First-principles data

crystal	space group	case	functional	atomic volume [A^3/atom]	lab value
CaSc2O4	Fd-3m	-	r²SCAN+D3(BJ)	13.2	CaSc2O4 (Pnma): volume 12.20 Å³/atom (diffraction)
K$_{6}$Hg$_{3}$O	#12	at 2 GPa	DFT (PBEsol)	30.5	-
Ca$_{2}$FeCo$_{3}$Si$_{2}$P$_{2}$	#5	+1.2% biaxial strain parallel to (001)	DFT (PBEsol)	14.2	-
Au$_{2}$SrSnCl$_{6}$	#148	-	r2SCAN meta-GGA	29.1	-
PtRh	#166	-	r2SCAN meta-GGA	14.5	-
ZrNbAl$_{4}$	#216	-	optB86b-vdW	16.7	-
Rh$_{2}$Cu$_{3}$	#166	-	r2SCAN meta-GGA	12.6	-
Co3RhSi8	Pm-3m	-	DFT (PBEsol)	13.1	-